crystal & symmetry & theory & result & observed \\
\hline
Na3MoO4Cl & P4/nmm & r2SCAN & E(VB) − E(VB−1) 0.00 eV & - \\
Cu6Fe2SnS8 & P-4m2 & r2SCAN & modulus of rigidity (G) 32.4 GPa; Young's modulus E 85.2 GPa; Poisson's ratio (μ) 0.31; theoretical density 4.73 g/cc; B 76.5 GPa; universal anisotropic index 0.45 & density 4.65 g/cm³ (mawsonite, X-ray density, X-ray diffraction) \\
CaMgSiO$_{4}$ & Pnma, orthorhombic & r2SCAN & slope of E$_{g}$ versus pressure 56.1 meV/GPa; calculated slope of E$_{g}$ versus the natural logarithm of volume -6.81 eV; calculated a$_{V}$ (lowest direct gap) -6.81 eV; B 121 GPa & bulk modulus 113 GPa (monticellite, single crystal, pressure derivative assumed 4, static compression XRD) \\
PdSi$_{64}$ & P$\bar{4}$3m, cubic & r2SCAN & elastic constant C$_{11}$ 165 GPa; elastic constant C$_{12}$ 63.1 GPa; elastic constant C$_{44}$ 73.5 GPa & - \\
LaIrCuZn & R3m, rhombohedral & r2SCAN & Fermi-level density of states g(E$_{F}$) in the presence of SOC 0.57 per eV per atom; cohesive energy including spin-orbit coupling 4.33 eV per atom & - \\
B2 RhGa & Pm$\bar{3}$m, cubic & r2SCAN & E$_{form}$ -0.73 eV per atom & formation enthalpy -146 kJ/mol (give or take 0.024, by direct synthesis calorimetry) \\
C$_{15}$H$_{20}$N$_{2}$O & Cc, monoclinic & r2SCAN+rVV10 & nearest-neighbour H–O distance 1.03 angstrom; nearest-neighbour C–H distance 1.08 angstrom; nearest-neighbour C–O distance 1.32 angstrom; nearest-neighbour C–N distance 1.34 angstrom; closest C–C contact distance 1.38 angstrom & - \\
HfTi$_{5}$In$_{4}$ & P4/mmm, tetragonal & r2SCAN & occupation n_5d per Hf atom 3.1; Hf 5d-band center vs. E$_{F}$ (occupied states) -1.63 eV; occupation n_3d per Ti atom 2.9; Ti 3d-band center vs. E$_{F}$ (occupied states) -1.45 eV; occupation n_5s per In atom 1.1; In 5s-band center vs. E$_{F}$ (occupied states) -6.39 eV & - \\